W2SSe3 (P-6m2, no. 187); SCAN (remark: doubtful: it includes the strain energy of another functional's geometry); ΔEf -0.59 eV per atom
GaAl3PAs3 (Cm, no. 8), uniaxial strain ∥ [010]: +0.8%; GGA-PBE (remark: doubtful); electron effective mass m* 0.12 m0
Cs3TaO8 (I-42m, no. 121), (110) biaxial strain, ε = -1.5%; r²SCAN; calculated energy gap 3.80 eV
W2MoS6 (P3m1), -3% biaxial strain in the (0001) plane; GFN1-xTB (tight binding) (remark: doubtful: it relaxed to a cell whose proportions differ from the given one's by over 8%; without LO-TO splitting); highest optical phonon frequency at Γ 465 cm^-1
BSb (I4/mmm, no. 139); LDA; V/N 15.2 A^3/atom
Cs4BiTaF12 (P-3m1); GGA-PBE (remark: doubtful); calculated minimum direct band gap 3.144 eV
wurtzite CdSe (P63mc); r2SCANh; calculated energy gap 1.57 eV; vs expt.: band gap 1.74 eV (hexagonal)
Ta2CN (Pmma); PET-OMAD-S (machine-learned potential); V/N 10.8 A^3/atom
WTiO4 (Cmmm); PBE+rVV10L; DOS within ~0.2 eV of EF 0.589 states/eV per atom
PtCuAl4 (P4/mmm, no. 123); GGA-PBE; DOS within ~0.2 eV of EF 0.366 states/eV per atom
MgZn3O4 (P3m1, no. 156), (0001) biaxial strain, ε = -2.4%; GGA-PBEsol; directionally averaged hole effective mass (harmonic mean) 0.637 m0; strain energy 9.640 meV per atom; average of the two in-plane principal stresses (tension taken as positive) -5.362 GPa
h-WO3 (P6/mmm, no. 191); r²SCAN; bulk modulus K 194 GPa; vs expt.: WO3 (P21/c): bulk modulus 27 GPa
Sr2HfMnO6 (P4/mmm); PBE+U (remark: not the ground state); largest on-site spin moment 3.382 μB
Sr2NCl (R-3m, no. 166), (0001) biaxial strain, ε = -1.5%; GGA-PBE; calculated minimum direct band gap 1.937 eV
Ni3Al (Pm-3m, no. 221), fixed Ni3Sb cell; GGA-PBEsol; DOS within ~0.2 eV of EF 0.981 states/eV per atom; average electron speed at the Fermi level 2.235 10⁵ m/s; spin polarization ratio near the Fermi energy -50.51 %; largest on-site spin moment 0.264 μB; vs expt.: unstrained Ni3Al (cubic Cu3Au type (L1_2), Pm-3m): ordered moment 0.075 μB (for Ni, magnetisation)
Sr2IrNiO6 (I4/m, no. 87); GGA-PBE (remark: doubtful); spin polarization ratio near the Fermi energy 20.91 %
Hf2TiSe4Te2 (P3m1, no. 156); LDA (remark: doubtful); DOS within ~0.2 eV of EF 0.226 states/eV per atom
In5PAs4 (I-4); GGA-PBEsol (remark: without LO-TO splitting); highest optical phonon frequency at Γ 302 cm^-1
BaSrZr2O6 (P4/mmm); GGA-PBEsol; V/N 14.4 A^3/atom
HFeSe2 (Pnnm, no. 58); r2SCAN+rVV10; calculated energy gap 0.00 eV
V2RuFe (P4/mmm), -0.8% biaxial strain in the (100) plane; GGA-PBE; calculated energy gap 0.00 eV
Ti2CoSi (F-43m); GGA-PBE; ΔEf -0.36 eV per atom
Ag2InSn (P3m1, no. 156); r²SCAN (remark: doubtful: it includes the strain energy of another functional's geometry); ΔEf 0.13 eV per atom
CoNi2B3 (Cmcm); LDA (remark: doubtful: it includes the strain energy of another functional's geometry); ΔE relative to the Amm2 configuration 0.868 meV per atom
alpha-NaS (P-62m, no. 189); PET-OMat-S (machine-learned potential); ΔEf -0.84 eV per atom; vs expt.: formation enthalpy -397 kJ/mol for Na2S2 (298 K)
Na2MoO3 (C2/m, no. 12); r²SCAN; DOS within ~0.4 eV of EF 0.300 states/eV per atom
B20 RuSi; GGA-PBEsol; unit-cell edge length a 4.690 angstrom; theoretical density 8.318 g/cm^3; mean nearest-neighbour distance 2.378 angstrom; minimum first-shell distance around Ru 2.378 angstrom; d_max from Ru to its first coordination shell 2.873 angstrom; vs expt.: a = 4.703 Å (FeSi type), density 8.3 g/cm³ (cubic, T^4)
WTiV2O8 (Cmmm, no. 65); GGA-PBE (remark: doubtful: it includes the strain energy of another functional's geometry); ΔEf -2.38 eV per atom
C14 ZrMn2 (P63/mmc); TPSS (remark: doubtful: it includes the strain energy of another functional's geometry); ΔEf -0.19 eV per atom; vs expt.: formation enthalpy -66.6 kJ/mol (high-temperature drop calorimetry)
TaNb2C3 (I4/mmm, no. 139); PET-OMAD-S (machine-learned potential); ΔEf -0.65 eV per atom
Ta4NbC5 (P-6m2), on the lattice of Ta4NbN5; PET-MAD-S 1.6 (machine-learned potential); bulk modulus K 284 GPa
Ti3MoSi8 (Amm2, no. 38); SCAN; DOS within ~0.4 eV of EF 0.374 states/eV per atom